Simulation summary

orthorhombic MgSiN2 (space group Pna21), +1% biaxial strain in the (010) plane; PET-OMat-S (machine-learned potential); strain energy 1.945 meV/atom; mean in-plane stress (negative in compression) 2.883 GPa
HfGeO4 (space group P-421m); MACE-MPA-0+D3(BJ) (machine-learned potential); lowest zone-centre optic mode frequency (negative when imaginary) 103.1 cm-1
1T-titanium diselenide (space group P-3m1), at 4.5 GPa; LDA; atomic volume 18.4 Å³/atom [experiment: TiSe2 (P-3m1) at ambient pressure: volume = 21.80 Å³/atom (diffraction)]
hexagonal AlBNAs (space group P-6m2); PBE+D3(BJ); me* 0.24 m0
rock-salt LaS (space group Fm-3m); PET-MAD-S 1.6 (machine-learned potential); modulus of rigidity (Hill average) 44.22 GPa; VRH Young's modulus 114.4 GPa; elastic stiffness coefficient c11 197.2 GPa; elastic stiffness coefficient c12 39.93 GPa; elastic stiffness coefficient c44 29.48 GPa; Poisson's ratio from the Hill-averaged bulk and shear moduli 0.293
FeCo3PtNi3 (space group P4mm), +2% uniaxial strain along [001]; PET-OMat-S (machine-learned potential); strain energy 2.058 meV/atom; longitudinal stress in uniaxial tension (+) or compression (−) 2.872 GPa
tetragonal vanadium dioxide (space group P4_2/mnm), same cell size and shape as NbO2; revTPSS; DOS near EF (about ±0.2 eV) 0.523 states/eV per atom; spin polarization around the Fermi energy 99.98 %; largest atomic spin magnetic moment 1.141 μ_B
orthorhombic BaCaSn2O6 (space group Imm2); rigid-ion Morse (force field) (remark: without LO-TO splitting); highest-frequency Γ mode without LO–TO splitting 843 cm-1
BiAlO3 (space group R-3); GGA-PBE; computed direct band gap 3.462 eV
triclinic GeSiS2Se2 (space group P1), P1 atomic arrangement with 58% mixed pairs; PET-OMAD-S (machine-learned potential); atomic volume 24.4 Å³/atom
orthorhombic Hg2ZnSTe2 (space group Imm2); GGA-PBEsol; computed Eg 0.00 eV
SrBr2 (space group P42/mnm); rev-vdW-DF2; crystal density 3.530 g/cm3; mean NN distance 3.034 Å; unit cell dimension a 7.074 Å; cell length c 4.653 Å; mean bond length between the Sr site and its 4 nearest neighbours 3.040 Å [experiment: SrBr2 (tetragonal, P4/n): density = 4.216 g/cm³ (298 K)]
ST12 germanium; MACE-MPA-0 (machine-learned potential); bulk modulus 64 GPa [experiment: bulk modulus = 76 GPa (Ge-III, st12, pressure derivative fixed at 5, compression)]
SnS2, sheet; HSE; electron affinity χ 5.30 eV
SnZnS2 (space group I4/mcm), on the lattice of SnZnSe2; GGA-PBEsol; DOS near EF (about ±0.4 eV) 0.352 states/eV per atom
Cu3Ti-type Cu3Sn, +0.75% (001) biaxial strain; LDA; atomic volume 13.5 Å³/atom [experiment: unstrained Cu3Sn (Pmmn): volume = 14.05 Å³/atom (diffraction)]